{"compound": "ordered Sn0.125Si0.375Ge0.5", "space_group": "P-4m2, #115", "method": "SCAN", "theoretical band gap [eV]": 0.4}
{"compound": "PtPdNi2", "space_group": "R3m", "method": "MACE-MPA-0 (machine-learned potential)", "shear modulus (Hill average) [GPa]": 73.87, "Young's modulus (Hill average) [GPa]": 197.5, "elastic constant C11 [GPa]": 334.5, "elastic constant C12 [GPa]": 157.5, "elastic constant C13 [GPa]": 132.9, "elastic constant C33 [GPa]": 306.7}
{"compound": "ZnCdO2", "space_group": "P4/mmm", "system": "+1.2% biaxial strain in the (100) plane", "method": "DFT-LDA", "lowest optical phonon at the zone centre (negative if imaginary) [cm⁻¹]": -89.98}
{"compound": "β-Ta", "space_group": "P4_2/mnm, #136", "system": "[001] axis strained uniaxially by -2%", "method": "spline MEAM (force field)", "volume [Å³/atom]": 18, "experimental value": "unstrained Ta (P-421m): volume 18.44 Å³/atom (295 K, diffraction)"}
{"compound": "MoGeSi", "space_group": "Cmcm, #63", "system": "(010)-plane biaxial strain: +2%, cell clamped out of plane", "method": "DFT (PBEsol)", "remark": "doubtful", "density of states within about 0.2 eV of the Fermi level [states/eV per atom]": 0.141}
{"compound": "L10 NiPt", "space_group": "P4/mmm, #123", "system": "AFM stacking of FM (100) layers", "method": "DFT-LDA", "density of states within about 0.4 eV of the Fermi level [states/eV per atom]": 1.711, "largest spin moment on one atom [μB]": 0.001, "experimental value": "Ni0.5Pt0.5 (alloy, Fm-3m): ordered moment 0.28 μB (for Ni, magnetic diffuse neutron scattering)"}
{"compound": "Sn3PbSe2Te2", "space_group": "I4/mmm, #139", "system": "-1.5% biaxial strain parallel to (001)", "method": "MACE-MPA-0 (machine-learned potential)", "energy relative to the unstrained cell [meV/atom]": 4.905, "mean in-plane stress, positive in tension [GPa]": -1.764}
{"compound": "lithium bismuth zirconium oxide LiBiZr2O6", "space_group": "C2/m, #12", "method": "DFT-LDA", "remark": "doubtful", "mean electron mass [m_e]": 0.74}
{"compound": "scandium barium niobium oxide ScBa2NbO6", "space_group": "P4/mmm, #123", "method": "DFT (PBE)", "theoretical band gap [eV]": 0.4}
{"compound": "hcp Li", "space_group": "P63/mmc", "method": "DFT (PBE)", "volume [Å³/atom]": 20, "experimental value": "volume 21.34 Å³/atom (78 K, diffraction)"}
{"compound": "lead indium oxide Pb2In2O5", "space_group": "Ima2, #46", "method": "DFT (PBE)", "density [g/cm³]": 7.912, "mean distance to the nearest neighbour [Å]": 2.188, "lattice constant a [Å]": 16.11, "lattice constant b [Å]": 6.270, "lattice constant c [Å]": 6.019, "mean distance from the Pb site to its 7 nearest neighbours [Å]": 2.713}
{"compound": "Sc4Se3Te3", "space_group": "P2/m", "method": "PBE+D3(BJ)", "mean distance from the Sc site to its 6 nearest neighbours [Å]": 2.807}